Calculated properties

Formula & Space group & System & Method & Remark & Formation enthalpy [eV atom⁻¹] & measured \\
\hline
Bi3AsSe3O4 & Amm2, no. 38 & - & r2SCAN meta-GGA & - & -0.81 & - \\
LiBa2Sr2Bi3O12 & Fmmm, no. 69 & - & HSE06 hybrid DFT & - & -1.81 & - \\
YbOBr & P4/nmm, no. 129 & - & r²SCAN+D4 & - & -2.80 & - \\
Mg-Zr-Pd-Pt compound Mg4Zr4Pd7Pt & Cm, no. 8 & - & SevenNet-l3i5 (machine-learned potential) & - & -0.73 & - \\
Au-Cu-Mg-Zn compound AuCu4MgZn3 & Fmm2, no. 42 & - & DFT (PBEsol) & - & -0.11 & - \\
barium palladium oxide (BaPdO3) & C2/m, no. 12 & - & vdW-DF-cx & - & -1.72 & - \\
MgHgZn6SeSTe6 & Cm, no. 8 & - & DFT (PBEsol) & - & -0.49 & - \\
vanadium iron nitride (V3FeN) & Cmcm, no. 63 & - & r2SCAN meta-GGA & - & -0.55 & - \\
Fe2Co3Ni4 & C2/m & - & r²SCAN+rVV10 & - & -0.05 & - \\
Ti-Co-Al compound TiCo2Al & Imm2, no. 44 & - & r2SCAN meta-GGA & doubtful: it includes the strain energy of another functional's geometry & -0.32 & TiCo2Al (Fm-3m): formation enthalpy = -220 kJ/mol, or -0.57 eV/atom (powder, 298 K, high-temperature direct synthesis calorimetry) \\
titanium niobium silicide (TiNbSi4) & C2/m, no. 12 & - & HSE06 hybrid DFT & doubtful: it includes the strain energy of another functional's geometry & -0.52 & - \\
yttrium niobium oxide (YNbO4) & P2/c, no. 13 & - & DFT-LDA & doubtful: it includes the strain energy of another functional's geometry & -3.65 & - \\
titanium molybdenum sulfide (TiMo2S6) & Cm, no. 8 & two-dimensional (2D) nanosheet, layer number N = 1 & rVV10 & - & -0.95 & - \\
Mg4Au3In & R-3m & - & revTPSS & doubtful: it includes the strain energy of another functional's geometry & -0.43 & - \\
CaCu2SiSe4 & I222 & - & r2SCAN meta-GGA & - & -0.78 & - \\
Al8C2S7O & Cm, no. 8 & - & HSE06 hybrid DFT & - & -1.00 & - \\
Mg2Pb3Se3Te2 & Imm2, no. 44 & - & r2SCAN meta-GGA & - & -0.79 & - \\
pyrite-type PdS2 & Pa-3, no. 205 & - & DFT (PBEsol) & - & -0.30 & PdS2 (Pbca): formation enthalpy = -19.4 kcal/mol (298 K) \\
indium gallium aluminum arsenide (InGa2Al2As5) & Cm, no. 8 & - & DFT (PBEsol) & - & -0.11 & - \\
manganese boride (MnB3) & C2/m, no. 12 & - & WC & doubtful: it includes the strain energy of another functional's geometry & -0.24 & - \\
La2Pd6P & R-3m & - & HSE06 hybrid DFT & doubtful: it includes the strain energy of another functional's geometry & -1.05 & - \\
TiNiSi2 & P4/nmm & - & DFT-LDA & doubtful: it includes the strain energy of another functional's geometry & -0.68 & - \\
scandium indium aluminum nitride (Sc3InAl4N8) & Pm, no. 6 & - & DFT-LDA & doubtful: it includes the strain energy of another functional's geometry & -1.61 & - \\
hafnium silver germanide (HfAgGe2) & P4/nmm, no. 129 & - & rev-vdW-DF2 & doubtful: it includes the strain energy of another functional's geometry & -0.33 & - \\